{"formula": "Ba₃Mg₃CuAu₂", "sg": "P6̄2m", "xc": "r²SCAN", "calculated band gap E_g [eV]": 0.00}
{"formula": "HfTi₂SiO₈ (010) surface", "sg": "Cmm2", "case": "d_slab = 9.7 Å", "xc": "HISS+SOC", "calculated band gap E_g [eV]": 3.48}
{"formula": "Ga₂BN₃ (100) surface", "sg": "Imm2", "case": "d_slab = 8.8 Å", "xc": "HSE06", "calculated band gap E_g [eV]": 3.18}
{"formula": "Y3Cu2In3", "sg": "P-62m", "xc": "LDA", "calculated band gap E_g [eV]": 0.00}
{"formula": "Ni₅As₂ (010) surface", "sg": "Ibam", "case": "d_slab = 11.2 Å", "xc": "HSE12s", "calculated band gap E_g [eV]": 0.00}
{"formula": "Ag3Cu7", "sg": "P4mm", "case": "(110) surface, 5.8 Å film", "xc": "HSE06", "calculated band gap E_g [eV]": 0.00}
{"formula": "CsH₂N", "sg": "P2₁/m", "xc": "r²SCAN", "calculated band gap E_g [eV]": 2.55}
{"formula": "YTaN₂O", "sg": "Pmc2₁", "xc": "LDA", "calculated band gap E_g [eV]": 2.38, "lab value": "YTaN2O (alloy, Pnma): band gap 2.1 eV (diffuse reflectance)"}
{"formula": "TaRhNiZn", "sg": "I4̄m2", "xc": "r²SCAN", "calculated band gap E_g [eV]": 0.00}
{"formula": "Hf₃CoGa₃ (001) surface", "sg": "C2/m", "case": "d_slab = 12.4 Å", "xc": "r²SCAN+rVV10", "calculated band gap E_g [eV]": 0.00}
{"formula": "NaCdAs", "sg": "Pnma", "xc": "HISS", "calculated band gap E_g [eV]": 0.56}
{"formula": "Pt₃Cu₄", "sg": "C2/m", "xc": "HSE06", "calculated band gap E_g [eV]": 0.00}
{"formula": "Zn2In3", "case": "(100) film, about 11 Å thick, with Mg for the outermost In", "xc": "EV93", "calculated band gap E_g [eV]": 0.00}
{"formula": "Heusler HfNi₂Al (110) surface", "case": "d_slab = 10.6 Å", "xc": "HSE12s+SOC", "calculated band gap E_g [eV]": 0.00, "lab value": "bulk HfNi2Al (Heusler, Fm-3m): band gap 0 eV (a metal, no gap)"}
{"formula": "TiIrO₄ (100) surface", "sg": "Pmn2₁", "case": "d_slab = 9.2 Å", "xc": "GGA-PBEsol", "calculated band gap E_g [eV]": 0.00}
{"formula": "Sr₂SbBr (112̄0) surface", "sg": "R3̄m", "case": "d_slab = 11.9 Å", "xc": "HSE12", "calculated band gap E_g [eV]": 1.42}